{"formula": "K₂ThCu₂S₄", "sg": "C2/m", "case": "+1% (100) biaxial strain", "observed": "K2ThCu2S4 (C2/m): a = 14.522, b = 4.026, c = 7.566 Å (on the paper's own axes)", "xc": "r²SCAN", "lattice constant a [Å]": 14.51, "lattice constant b [Å]": 4.053, "lattice constant c [Å]": 7.694, "density [g/cm³]": 4.439, "mean distance to the nearest neighbour [Å]": 2.592, "shortest distance from K to its first shell of neighbours [Å]": 3.189}
{"formula": "OsFeP₄", "sg": "P2/m", "xc": "HSE06", "lattice constant a [Å]": 4.986, "lattice constant b [Å]": 2.822, "lattice constant c [Å]": 5.765, "density [g/cm³]": 7.574, "mean distance to the nearest neighbour [Å]": 2.250, "mean distance from Os to its 6 nearest neighbours [Å]": 2.350}
{"formula": "ordered In₀.₇₅Al₀.₂₅As₀.₅Sb₀.₅", "sg": "Cmm2", "xc": "HSE06", "lattice constant a [Å]": 8.775, "lattice constant b [Å]": 8.821, "lattice constant c [Å]": 6.227, "density [g/cm³]": 5.270, "mean distance to the nearest neighbour [Å]": 2.614, "shortest distance from As to its first shell of neighbours [Å]": 2.518}
{"formula": "LaZnSi", "sg": "P6₃/mmc", "xc": "PBEsol", "lattice constant a [Å]": 4.172, "lattice constant c [Å]": 8.645, "density [g/cm³]": 5.920, "mean distance to the nearest neighbour [Å]": 2.685}
{"formula": "TiTaCr₄", "sg": "F4̄3m", "xc": "r²SCAN", "lattice constant a [Å]": 6.856, "density [g/cm³]": 9.004, "mean distance to the nearest neighbour [Å]": 2.563}
{"formula": "BaIrGe", "sg": "P4/nmm", "case": "+3% (001) biaxial strain", "xc": "PBEsol", "lattice constant a [Å]": 4.306, "lattice constant c [Å]": 8.266, "density [g/cm³]": 8.714, "mean distance to the nearest neighbour [Å]": 2.776, "shortest distance from Ge to its first shell of neighbours [Å]": 2.512, "longest distance from Ge to its first shell of neighbours [Å]": 2.512}
{"formula": "Nb3MoRu2", "sg": "Cmmm", "xc": "r²SCAN", "lattice constant a [Å]": 4.484, "lattice constant b [Å]": 13.48, "lattice constant c [Å]": 3.183, "density [g/cm³]": 9.955, "mean distance to the nearest neighbour [Å]": 2.737}
{"formula": "hexagonal Gd₂O₂S", "observed": "a = 3.85, c = 6.668 Å (La2O3 type), density 7.3 g/cm³ (Tb-activated phosphor)", "xc": "PBEsol", "lattice constant a [Å]": 3.818, "lattice constant c [Å]": 6.595, "density [g/cm³]": 7.551, "mean distance to the nearest neighbour [Å]": 2.402, "mean distance from S to its 6 nearest neighbours [Å]": 2.879}
{"formula": "InGaSe₂Te", "sg": "Cm", "case": "-0.75% (001) biaxial strain", "xc": "r2SCAN+D3(BJ)", "lattice constant a [Å]": 6.922, "lattice constant b [Å]": 3.999, "lattice constant c [Å]": 20.06, "density [g/cm³]": 5.661, "mean distance to the nearest neighbour [Å]": 2.551, "shortest distance from Ga to its first shell of neighbours [Å]": 2.327}
{"formula": "BaWAs₃", "sg": "C2/m", "case": "under 1.5 GPa pressure", "xc": "r²SCAN", "lattice constant a [Å]": 17.00, "lattice constant b [Å]": 4.563, "lattice constant c [Å]": 7.328, "density [g/cm³]": 6.455, "mean distance to the nearest neighbour [Å]": 2.587, "shortest distance from As to its first shell of neighbours [Å]": 2.379}
{"formula": "Bi2SnTe", "sg": "I-42d", "xc": "r²SCAN", "remark": "doubtful: two programs disagree under PBEsol", "lattice constant a [Å]": 6.555}
{"formula": "Ti₆NiAs₂", "sg": "P6̄2m", "xc": "r²SCAN", "lattice constant a [Å]": 6.930, "lattice constant c [Å]": 3.363, "density [g/cm³]": 5.886, "mean distance to the nearest neighbour [Å]": 2.556}
{"formula": "Ag2ZnSiO4", "sg": "Pc", "case": "+3% biaxial strain in the (001) plane", "observed": "Ag2ZnSiO4 (Pc): a = 5.42 Å (powder X-ray diffraction, on the paper's own axes)", "xc": "HSE06", "lattice constant a [Å]": 5.630, "lattice constant b [Å]": 5.705, "lattice constant c [Å]": 8.703, "density [g/cm³]": 5.733, "mean distance to the nearest neighbour [Å]": 1.859, "shortest distance from O to its first shell of neighbours [Å]": 1.636}
{"formula": "Nb6MoSn", "sg": "Pm-3", "xc": "r²SCAN", "lattice constant a [Å]": 5.252, "density [g/cm³]": 8.851, "mean distance to the nearest neighbour [Å]": 2.629}
{"formula": "AuInSn₂", "sg": "P4mm", "xc": "r²SCAN", "lattice constant a [Å]": 3.452, "lattice constant c [Å]": 8.012, "density [g/cm³]": 9.552, "mean distance to the nearest neighbour [Å]": 3.062}
{"formula": "ZrPd3Au2", "sg": "Cmmm", "case": "+1% biaxial strain in the (001) plane", "xc": "r²SCAN", "lattice constant a [Å]": 4.126, "lattice constant b [Å]": 12.51, "lattice constant c [Å]": 3.879, "density [g/cm³]": 13.35, "mean distance to the nearest neighbour [Å]": 2.817, "shortest distance from Pd to its first shell of neighbours [Å]": 2.812}
{"formula": "Zn₃Al", "sg": "Cmmm", "xc": "r²SCAN", "lattice constant a [Å]": 5.417, "lattice constant b [Å]": 7.704, "lattice constant c [Å]": 2.848, "density [g/cm³]": 6.236, "mean distance to the nearest neighbour [Å]": 2.708}
{"formula": "Ca₂Sn₃O₈", "sg": "C2/m", "case": "under 15 GPa pressure", "xc": "r²SCAN", "lattice constant a [Å]": 10.87, "lattice constant b [Å]": 6.185, "lattice constant c [Å]": 5.198, "density [g/cm³]": 5.751, "mean distance to the nearest neighbour [Å]": 2.052, "mean distance from the Sn site to its 6 nearest neighbours [Å]": 2.044}
{"formula": "PdNiTe₄", "sg": "P2/m", "xc": "r2SCAN+D3(BJ)", "lattice constant a [Å]": 5.180, "lattice constant b [Å]": 3.942, "lattice constant c [Å]": 6.864, "density [g/cm³]": 8.004, "mean distance to the nearest neighbour [Å]": 2.606, "β of the conventional cell [°]": 90.12}
{"formula": "LiZnN", "sg": "F-43m", "observed": "a = 4.877 Å (fluorite type), density 4.61 g/cm³ (antifluorite type)", "xc": "PBEsol", "lattice constant a [Å]": 4.859, "density [g/cm³]": 4.997, "mean distance to the nearest neighbour [Å]": 2.104}
{"formula": "CaNi₃ZnAl", "sg": "P2/m", "case": "[100] axis strained uniaxially by -0.5%", "xc": "r²SCAN", "lattice constant a [Å]": 4.932, "lattice constant b [Å]": 3.958, "lattice constant c [Å]": 5.109, "density [g/cm³]": 5.804, "mean distance to the nearest neighbour [Å]": 2.523, "shortest distance from Zn to its first shell of neighbours [Å]": 2.536}
{"formula": "CaRh₂GaGe", "sg": "I4mm", "xc": "r²SCAN", "lattice constant a [Å]": 4.190, "lattice constant c [Å]": 10.24, "density [g/cm³]": 7.172, "mean distance to the nearest neighbour [Å]": 2.591}
{"formula": "Cs₂PuCl₆", "sg": "P3̄m1", "case": "+0.8% (112̄0) biaxial strain", "observed": "unstrained Cs2PuCl6 (K2GeF6 type, P-3m1): a = 7.43, c = 6.03 Å (powder)", "xc": "PBEsol", "lattice constant a [Å]": 7.406, "lattice constant c [Å]": 6.077, "density [g/cm³]": 4.183, "mean distance to the nearest neighbour [Å]": 2.816, "shortest distance from Cs to its first shell of neighbours [Å]": 3.671, "longest distance from Cs to its first shell of neighbours [Å]": 3.733}
{"formula": "karrooite (MgTi₂O₅)", "sg": "Cmcm", "observed": "a = 3.745, b = 9.728, c = 9.99 Å (diffraction, on the paper's own axes), density 3.66 g/cm³ (theoretical full density)", "xc": "r²SCAN", "lattice constant a [Å]": 3.729, "lattice constant b [Å]": 9.724, "lattice constant c [Å]": 10.01, "density [g/cm³]": 3.659, "mean distance to the nearest neighbour [Å]": 1.886}